Computed values

In experiments on Al2O3 (phase not stated), the electron affinity is 1.92 eV. DFT-PBEsol predicts that the (110) surface plane of theta-Al2O3 (C2/m) (slab thickness = 11.3 Å) has a conduction band minimum below the vacuum level of 2.81 eV. DFT (LDA) predicts that a 2D sheet of 3R-S2W (1 monolayer) has a conduction band minimum below the vacuum level of 3.94 eV. As measured, NaI (Fm-3m) has an electron affinity of 1.5 eV. DFT-PBE gives the (110) surface of NaI (Fm-3m) (4.5 Å film) (remark: doubtful: the cell isn't fully relaxed) a conduction band minimum below the vacuum level of 2.34 eV. HSE06@PBE predicts that the (11-20) surface of CuPt-ordered InAlP2 (R3m) (4.0 Å film) has a conduction band minimum below the vacuum level of 3.43 eV. r²SCAN+rVV10 gives a sheet of Li4OI2 (I4/mmm) (2 layers) a conduction band minimum below the vacuum level of 1.19 eV. DFT-PBE predicts that a slab model of the (110) surface of ordered K0.5Na0.5H (slab thickness ca. 10 Å, Miller indices {100} in the underlying cubic lattice, Tl substitution at the outermost K positions) has a conduction band minimum below the vacuum level of 1.71 eV. r²SCAN+D3(BJ) gives a 2D sheet of ordered W0.5Mo0.5S2 (Cm) (1 monolayer) a conduction band minimum below the vacuum level of 4.17 eV. WC predicts that the (110) surface plane of In2NP (Pmc2_1) (slab thickness = 6.6 Å) has a conduction band minimum below the vacuum level of 4.10 eV. DFT-PBEsol predicts that the (100) surface plane of Al2LaO6Sc (Imm2) (slab thickness = 10.6 Å) (remark: doubtful: the cells may differ in a second way, such as a distortion that only some of them made, so their differences needn't come from the stated change) has a conduction band minimum below the vacuum level of 2.12 eV. DFT-PBEsol gives the (010) surface plane of AlIn2PSb2 (Imm2) (slab thickness = 8.8 Å) a conduction band minimum below the vacuum level of 4.18 eV. WC gives the (100) surface of LiSiNO (Pca21) (7.8 Å film) a conduction band minimum below the vacuum level of 2.50 eV. rSCAN predicts that the (111) surface plane of diamond cubic Si (Fd-3m) (H-capped slab of thickness 9.4 Å) has a conduction band minimum below the vacuum level of 3.69 eV. DFT-PBEsol gives the (010) surface of HfSnO4 (Cmmm) (13.6 Å film) a conduction band minimum below the vacuum level of 5.60 eV. In experiments on SeSn (orthorhombic (GeS-type, Pnma)), the electron affinity is 4.03 eV ((100) face, photoemission plus optical absorption). DFT-PBEsol predicts that the (001) surface plane of rock-salt SeSn (Fm-3m) (slab thickness = 14.9 Å) has a conduction band minimum below the vacuum level of 4.00 eV. DFT-PBEsol predicts that a 2D sheet of HfS2 has a conduction band minimum below the vacuum level of 5.21 eV. rev-vdW-DF2 gives a sheet of CdCl2 (R-3m) (1 layer) a conduction band minimum below the vacuum level of 4.34 eV. DFT-PBEsol gives a 2D sheet of OSn a conduction band minimum below the vacuum level of 3.01 eV. PBEsol+D3(BJ) predicts that a 2D sheet of GaS (R-3m) (number of layers: 2) has a conduction band minimum below the vacuum level of 3.89 eV. r²SCAN+D3(BJ) predicts that a 2D sheet of ordered Sn0.75Si0.25S2 has a conduction band minimum below the vacuum level of 5.30 eV. HSE06@PBE predicts that the (11-20) surface plane of ordered Mg0.5Zn0.5O (P3m1) (slab thickness = 4.9 Å) has a conduction band minimum below the vacuum level of 3.16 eV. DFT (LDA) predicts that the (010) surface plane of Cd4MgSTe4 (Cm) (slab thickness = 9.1 Å) has a conduction band minimum below the vacuum level of 4.04 eV. DFT-PBE predicts that the (11-20) surface plane of ordered Ga0.5Al0.5N (P3m1) (slab thickness = 7.9 Å) has a conduction band minimum below the vacuum level of 3.49 eV. AM05 gives the (100) surface of HfZrO4 (P21) (10.1 Å film) a conduction band minimum below the vacuum level of 3.49 eV. WC gives the (001) surface of GeSiN2O (P21) (9.6 Å film) a conduction band minimum below the vacuum level of 3.67 eV. DFT-PBE predicts that the (11-20) surface plane of AlLiS2 (R3m) (slab thickness = 9.5 Å) has a conduction band minimum below the vacuum level of 3.80 eV. DFT-PBEsol gives the (11-20) surface of Ti2Pt2GeSi (R3m) (8.3 Å film) a conduction band minimum below the vacuum level of 4.19 eV. DFT (LDA) predicts that a slab model of the (110) surface of OZn (ca. 9 Å thick, outermost zinc exchanged for magnesium) has a conduction band minimum below the vacuum level of 3.79 eV. rSCAN gives the (11-20) surface of ScAlN2 (R-3m) (9.1 Å film) a conduction band minimum below the vacuum level of 2.68 eV. DFT (LDA) gives the (10-10) surface plane of 2H-Si0.5Ge0.5 (H-capped slab of thickness 13.6 Å) a conduction band minimum below the vacuum level of 3.68 eV. HSE06@PBE predicts that the (11-20) surface plane of AlGaO3 (R3c) (slab thickness = 9.8 Å) has a conduction band minimum below the vacuum level of 4.43 eV. DFT (r2SCAN) predicts that the (100) surface plane of AgKS4Sb2 (C2) (slab thickness = 6.8 Å) has a conduction band minimum below the vacuum level of 3.06 eV. hybrid DFT (HSE06) gives a 2D sheet of BiSbSeTe2 (P2_1/m) (1 monolayer) a conduction band minimum below the vacuum level of 4.23 eV.